Calculated properties

At the r2SCAN level, AuIrO2 (P63/mmc, No. 194) (remark: doubtful: two programs disagree under PBEsol) shows a hole mass (harmonic mean over directions) of 2.509 m_e. According to LDA, Li2O (Fm-3m) (-3% biaxial strain in the (110) plane) has a calculated band gap of 4.95 eV. In the lab, unstrained Li2O (Fm-3m) shows a band gap of 8.0 eV. According to r2SCAN, Sc2YN3 (Cmcm) has a lowest optical phonon at the zone centre (negative if imaginary) of 124.6 cm⁻¹, a mean lattice thermal conductivity at 300 K of 9.101 W/(m K) and a mean lattice thermal conductivity at 300 K with a single isotope of each element of 9.102 W/(m K). At the r2SCAN level, B4Al2N3P3 (C222, No. 21) shows a lowest optical phonon at the zone centre (negative if imaginary) of 200.8 cm⁻¹. According to PBEsol, Nb4ZnGaC2 (P-6m2) has an energy of formation of -0.52 eV per atom. According to r2SCAN, TiNbVBi (I4/mmm, No. 139) ((100) biaxial strain, ε = -0.5%) has a volume of 18.1 Å³ per atom. At the PET-OMat-S (machine-learned potential) level, Nb2MoAl9 (Fmmm, No. 69) shows a bulk modulus of 130 GPa. According to optPBE-vdW, Al4PAs3 (Pm, No. 6) has a hole mass (harmonic mean over directions) of 0.311 m_e. At the r2SCAN level, Pt2Cu2AsPS4 (Cm) (remark: without LO-TO splitting) shows a top optical phonon of 441 cm⁻¹. According to PET-OMat-S (machine-learned potential), CsMgBiBr6 (P312, No. 149) (remark: without LO-TO splitting) has a top optical phonon of 225 cm⁻¹. At the r²SCAN+rVV10 level, W2O2Cl3F3 (Pm, No. 6) shows an energy of formation of -2.03 eV per atom. At the HSE06 level, Ag2SeS (Cm) (remark: doubtful: it relaxed to a cell whose proportions differ from the given one's by over 8%) shows a volume of 22.0 Å³ per atom. According to PBEsol, CsGeO6I (P312) (on the lattice of RbGeO6I) (remark: without LO-TO splitting) has a top optical phonon of 699 cm⁻¹. According to LDA, arsenic trifluoride (AsF3) (Pna21, No. 33) (under 1.5 GPa) has a calculated smallest direct gap of 5.122 eV. According to r²SCAN+D3(BJ)-ATM, Ga3AlP2As2 (P3m1, No. 156) (under uniaxial strain of +1.6% in the [1-100] direction) (remark: doubtful) has a mean electronic relative permittivity of 9.546 and a long-wavelength refractive index (mean over directions) of 3.090. According to r2SCAN, MoZn (P21/m, No. 11) has an electron-phonon coupling constant λ of 0.346 and an electrons' mean free path at 300 K of 8.303 nm. According to LAK, Y2Ir2Li (Immm, No. 71) has a calculated band gap of 0.00 eV. According to PBEsol, CaAu2GeS4 (I222) (remark: doubtful: it relaxed to a cell whose proportions differ from the given one's by over 8%) has a hole mass (harmonic mean over directions) of 0.509 m_e. At the r²SCAN+D3(BJ) level, Cu2SiO3 (Cmc21, No. 36) ((100) biaxial strain, ε = -0.8%) shows a volume of 12.3 Å³ per atom. At the SOGGA11 level, IrSnSe (P21/c, No. 14) (remark: doubtful: it includes the strain energy of another functional's geometry) shows an energy of formation of -0.51 eV per atom. At the r²SCAN+rVV10 level, Ru3Rh (Pmm2, No. 25) shows a density of states within about 0.2 eV of the Fermi level of 0.847 states/eV per atom, a mean Fermi velocity of 5.318 10⁵ m/s, a Drude plasma energy (mean over directions) of 7.597 eV and a resistivity times mean free path, ρλ (mean over directions) of 5.339 10⁻¹⁶ Ω m². According to PET-OMAD-S (machine-learned potential), TiSiC2 (R3m, No. 160) (remark: without LO-TO splitting) has a top optical phonon of 745 cm⁻¹. According to r2SCAN, L12 AgCu3 (Pm-3m) (remark: without LO-TO splitting) has a top optical phonon of 225 cm⁻¹. According to LDA, KCaScF6 (P-6) has a mean electronic relative permittivity of 2.622, a long-wavelength refractive index (mean over directions) of 1.619, a birefringence (extraordinary less ordinary index) of 0.039 and a lowest optical phonon at the zone centre (negative if imaginary) of 91.88 cm⁻¹.